BaPd in Pm-3m
functional: DFT-PBE
net spin moment: 0.0 μ_B/atom

Nd2SnS5 in Pbam
functional: DFT (r2SCAN)
energy released on O2 uptake: 5.06 eV per molecule
first-step O2 uptake by mass: 1.6 %

delafossite silver cobaltite in R-3m
functional: r²SCAN+rVV10
volume: 11 Å3/atom

phosphorus nitride imide in P212121
functional: DFT-PBE
net spin moment: 0.0 μ_B/atom

LiTlPo in Pnma
functional: r²SCAN+rVV10
incompressibility: 25 GPa

cobalt pyroborate in P-1
functional: r²SCAN+U
ρ: 4.16 g cm⁻³
decomposition energy (negative if stable): 24 meV/atom

AgRuF6 in R-3
functional: DFT (r2SCAN)
volume: 15 Å3/atom

La2CuInSe3S2 in Cmc21
functional: r²SCAN+rVV10
volume: 23 Å3/atom

RbCuNi2S4 in C2/m
functional: DFT (r2SCAN)
ρ: 3.52 g cm⁻³
decomposition energy (negative if stable): 40 meV/atom
cohesive energy (E_coh): 3.84 eV atom⁻¹

Np2P in P-3m1
functional: DFT-PBE
volume: 18 Å3/atom

HfZrAuZn in P4/nmm
functional: DFT (r2SCAN)
ρ: 11.47 g cm⁻³
cohesive energy (E_coh): 4.58 eV atom⁻¹
density of states at the Fermi energy: 0.519 per eV per atom

orthorhombic perovskite calcium zirconium oxide
functional: DFT (r2SCAN)
volume: 13 Å3/atom
expt.: volume 12.87 Å³/atom (diffraction)

AlCl2F in C2/m
functional: optB86b-vdW
net spin moment: 0.0 μ_B/atom

MgZr2Si2 in P4/mbm
functional: DFT (r2SCAN)
formation energy: -0.7 eV atom⁻¹

Ba5La3As6 in R3
functional: DFT (r2SCAN)
net spin moment: 0.0 μ_B/atom

Ba2Cu(PO4)2 in C2/m
functional: hybrid DFT (HSE06)
net spin moment: 0.0 μ_B/atom

Mg2MnH7 in Imm2
functional: hybrid DFT (HSE06)
calculated band gap: 3.6 eV

Hf2ReFe in Fm-3m
functional: DFT (r2SCAN)
net spin moment: 0.0 μ_B/atom

BeTiN2 in P3m1
functional: DFT (r2SCAN)
calculated minimum direct band gap: 2.12 eV

lithium metaantimonate in R3c
functional: DFT (r2SCAN)
net spin moment: 0.0 μ_B/atom

Cs2KAs in F-43m
functional: r²SCAN+rVV10
incompressibility: 17 GPa

Ba2Cu4Zr3S10 in C2/m
functional: DFT-PBEsol
formation energy: -1.3 eV atom⁻¹

K2MoCl4 in P4/mmm
functional: r²SCAN+rVV10
highest magnetic moment on any atom: 0.74 Bohr magnetons
μ_0M_s: 0.00 T
energetic preference for ferromagnetism over the lowest-lying alternative ordering: -123 meV per magnetic atom

Sr(OCN)2 in Fdd2
functional: DFT-PBE
calculated band gap: 5.0 eV